First-principles data

formula; space group; case; theory; remark; result; measured
Sb2GeO5; No. 36; -; PBEsol; -; total (electronic + ionic) dielectric constant 34; -
Al3B3As4Sb2; P3m1; +1.5% biaxial strain in the (0001) plane; PBEsol; -; lowest optical phonon frequency at Γ (imaginary shown as negative) 39.75 cm⁻¹; -
ScAlB4; P6/mmm; 2 + 2 superlattice; mBEEF; -; E_form -0.5 eV/atom; -
Pt2Si (platinum silicide); No. 139; -; MACE-MPA-0 (machine-learned potential); doubtful; average volume per atom 16 Å3/atom; volume 15.49 Å³/atom (diffraction)
CuBO2; No. 15; -; r2SCAN+D3(BJ); -; average volume per atom 11 Å3/atom; -
BaRh6Si4 (barium rhodium silicide); No. 187; -; PBEsol; -; E_form -0.9 eV/atom; -
Hg3BiClI2; No. 6; fixed Cd3BiClI2 cell; PBEsol; without LO-TO splitting; ω_max(Γ) 202 cm⁻¹; -
MoCo intermetallic; No. 123; fixed MoIr cell; vdW-DF2; -; calculated band gap 0.0 eV; -